Simulation summary

## SiO₂ (#62)
SevenNet-0 (machine-learned potential) results
remark: without LO-TO splitting
highest Γ-point phonon frequency: 879 1/cm
experiment: SiO2 (rutile (stishovite), P42/mnm): highest zone-centre phonon = 967 cm⁻¹ (Raman scattering)

## ordered BaAg₃Al₀.₅Ga₁.₅ (#187)
PET-OMat-S (machine-learned potential) results
ΔE_f: -0.23 eV per atom

## ordered Si₀.₅Ge₀.₅ (#4)
Tersoff (force field) results
mean atomic volume: 19.8 A^3/atom

## palladium nickel germanide (PdNiGe) (#129)
GGA-PBEsol results
ρ(300 K): 11.9 micro-ohm cm